Calculated properties

compound & symmetry & system & functional & remark & result & measured \\
\hline
Pt$_6$CoSi$_7$ & P4/mmm & - & MACE-MPA-0 (machine-learned potential) & doubtful: it relaxed to a cell whose proportions differ from the given one's by over 8% & volume 14 Å³ per atom & - \\
YGa & Cmcm & -2% uniaxial strain along [100] & hybrid DFT (HSE06) & - & calculated band gap 0.0 eV & - \\
γ-TeO2 & P212121 & +2% uniaxial strain along [001], other dimensions held & DSH+SOC & - & reflectance at 589 nm 11.51 %; refractive index at 589 nm 2.027; extinction coefficient at 589 nm 0.000; refractive index at 193 nm 2.713; extinction coefficient at 193 nm 0.970 & unstrained TeO2 (phase not stated): refractive index = 2.26 (at 633 nm, circularly polarised light) \\
HfGaB$_4$ & Immm & - & hybrid DFT (HSE06) & doubtful: it includes the strain energy of another functional's geometry & energy of formation -0.3 eV per atom & - \\
GaNbO4 & P-1 & - & DFT (r2SCAN) & - & volume 12 Å³ per atom & GaNbO4 (C2): volume = 12.59 Å³/atom (diffraction) \\
tungsten dioxide & R3m & - & r2SCAN+D3(BJ) & - & calculated band gap 1.1 eV & - \\
Cs$_2$FeBrF$_6$ & I4/mmm & +1.2% uniaxial strain along [110] & DFT (r2SCAN) & - & largest spin moment on one atom 4.218 μB; energy relative to the unstrained cell 0.175 meV/atom; uniaxial stress, positive in tension 0.525 GPa & - \\
Pb$_2$LaNbO$_6$ & C2/m & - & MACE-MPA-0 (machine-learned potential) & - & bulk modulus 97 GPa & - \\
Ga3TeSe2 & C2/m & - & PET-OMat-S+D3(BJ) (machine-learned potential) & - & volume 26 Å³ per atom & - \\
CdHfO3 & R32 & R3 order with 12% unlike pairs & hybrid DFT (HSE06) & - & energy of formation -2.5 eV per atom & - \\
ZrTeSe2 & Pm & - & HSE06+D3(BJ) & - & density of states within about 0.2 eV of the Fermi level 0.046 states/eV per atom & - \\
M'-lutetium tantalate & P2/c & - & BEEF-vdW & - & hole mass (harmonic mean over directions) 2.054 m_e & - \\
Na$_6$Fe$_2$O$_5$ & Cm & - & DFT (r2SCAN) & - & mean distance from the Na site to its first shell of neighbours 2.448 Å & - \\
Ca$_2$AlNbO$_6$ & Fm$\bar{3}$m & on the lattice of Sr2AlNbO6 & BEEF-vdW & - & Poisson's ratio (Hill average) 0.238; longitudinal speed of sound in a polycrystal 8.001 km/s; transverse speed of sound in a polycrystal 4.689 km/s; elastic Debye temperature 672.8 K & - \\
Ca4ZnSn2 & R-3m & - & DFT (r2SCAN) & - & volume 31 Å³ per atom & - \\
ZrNi$_2$SiGe & I4mm & - & TM & - & density of states within about 0.4 eV of the Fermi level 0.629 states/eV per atom & - \\